DFT results

ZrTiSeS3O2, sheet, +1% biaxial strain in its plane; LDA; calculated minimum direct energy gap 0.701 eV
lanthanum scandium germanide (LaScGe) [I4/mmm], on the lattice of LaScSb; PBEsol; calculated energy band gap 0.00 eV
Au2AlPbO4 [P-6m2], +2% biaxial strain in the (0001) plane; PET-OMat-S (machine-learned potential); volume per atom 14.6 A^3/atom
MgGeN2 [P3m1], +4.5% shear strain between [1-100] and [0001]; PBEsol (remark: without LO-TO splitting); highest optical phonon frequency at Γ 816 cm⁻¹
LuTiSO₆ [P312]; PBEsol; DOS within ~0.2 eV of E_F 0.460 states/eV per atom
magnesium cadmium zinc oxide (Mg₂CdZnO₄) [C2/m]; PBEsol; volume per atom 10.4 A^3/atom
cesium thallium chloride (CsTlCl₃) [Fm3̄m], -2% biaxial strain in the (001) plane; PBE0@PBE; calculated energy band gap 2.07 eV [observed: unstrained CsTlCl3 (perovskite): optical gap 2.5 eV (approximate value)]
Zr2N2ClBr [Pmm2]; optB88-vdW; volume per atom 20.7 A^3/atom
hafnium zirconium tantalum telluride (HfZr₂TaTe₈) [P2/m]; optB88-vdW; calculated energy band gap 0.00 eV
GaB₄As₅ [Imm2], at 0.5 GPa; GFN1-xTB (tight binding); volume per atom 14.8 A^3/atom
GeSc2S2Te2 [Cm], at 4 GPa; HSE06; calculated energy band gap 0.49 eV
MoSeTe [P3m1]; HSE06@PBE (remark: doubtful: the step to a band edge, which was taken from another method's bands, may not hold here); calculated energy band gap 0.79 eV
cubic Rb₃Bi; PBE+D3(BJ); volume per atom 44.2 A^3/atom
4H-SiC, -1% uniaxial strain along [11-20]; GFN1-xTB (tight binding); volume per atom 11.2 A^3/atom [observed: unstrained SiC (R3m): volume 10.33 Å³/atom (diffraction)]
hafnium tungsten carbide (Hf₃W₃C₅) [Cm]; PBEsol; volume per atom 12.0 A^3/atom
lead arsenide (Pb₄As) [I4/mmm], +3% shear strain between [100] and [001]; LDA; DOS within ~0.2 eV of E_F 0.490 states/eV per atom; ΔE vs. the undeformed cell 1.470 meV atom⁻¹; shear component of the stress tensor 0.632 GPa
calcium barium tin oxide (CaBaSn₂O₆) [P4/mmm]; MACE-MPA-0 (machine-learned potential); heat of formation -2.28 eV per atom
MnRhGe [P-62m], -3% uniaxial strain along [1-100], other dimensions held; PBEsol; net spin moment 1.26 μ_B/atom
vanadium hafnium sulfide (VHfS₄) [P2/m]; PBE+D3(BJ); volume per atom 18.8 A^3/atom
gallium carbide (GaC) [P6₃/mmc]; BLYP; DOS within ~0.2 eV of E_F 0.413 states/eV per atom
mercury manganese telluride (HgMnTe₂) [R3m]; rSCAN (remark: not the ground state); net spin moment 1.25 μ_B/atom
Al₄PAs₃ [P4̄3m]; optB88-vdW; direction-averaged hole mass m_h (harmonic mean) 0.264 m_e; Voigt–Reuss–Hill shear modulus 43.89 GPa; Young's modulus (Voigt–Reuss–Hill average) 109.1 GPa; elastic tensor component C11 111.3 GPa; elastic tensor component C12 50.66 GPa
tantalum niobium nitride (TaNbN₂) [P3m1]; PET-OMAD-S (machine-learned potential); elastic tensor component C44 201.2 GPa; Poisson's ratio (Hill) 0.324; speed of sound (longitudinal, polycrystalline) 6.187 km/s; v_t (polycrystal) 3.157 km/s; Debye temperature from elastic constants 480.9 K
calcium titanium molybdenum oxide (Ca₂TiMoO₆) [P4/mmm]; PET-OMat-S (machine-learned potential); frequency of the lowest Γ-point optical mode (negative values denote imaginary frequencies) -107.6 cm⁻¹
gallium aluminum antimonide (GaAlSb₂) [P3m1]; B3LYP; calculated minimum direct energy gap 1.221 eV
HgB₂CGe [Pmn2₁]; PET-OMat-S (machine-learned potential); Voigt–Reuss–Hill shear modulus 36.55 GPa; Young's modulus (Voigt–Reuss–Hill average) 95.74 GPa
InAl2N3 [P3m1], -1.5% biaxial strain in the (0001) plane; PBEsol (remark: doubtful); static dielectric constant κ 9.9
iron nickel oxide (Fe₃Ni₃O₈) [Imm2], -1.6% uniaxial strain along [001]; LDA (remark: doubtful); calculated energy band gap 0.00 eV
LuNbP₂I₂ [Pm], +1.5% biaxial strain in the (100) plane; PBE+D3(BJ) (remark: doubtful); direction-averaged hole mass m_h (harmonic mean) 2.377 m_e
Li₄Br₃Cl [Pm3̄m]; PBE; direction-averaged hole mass m_h (harmonic mean) 1.172 m_e
BiTeCl [P6₃mc], +2% biaxial strain in the (0001) plane, other dimensions held; HSE06@PBE; calculated minimum direct energy gap 1.646 eV [observed: BiTeCl (P63mc): band gap 0.77 eV (an absorption edge that doping may raise slightly, at 5 K, by infrared transmission, on thin flakes)]
barium titanium oxide (BaTiO₃) [Amm2], -1% biaxial strain in the (010) plane; PET-OMAD-S+D3(BJ) (machine-learned potential); volume per atom 12.2 A^3/atom [observed: unstrained BaTiO3 (Amm2): volume 12.85 Å³/atom (diffraction)]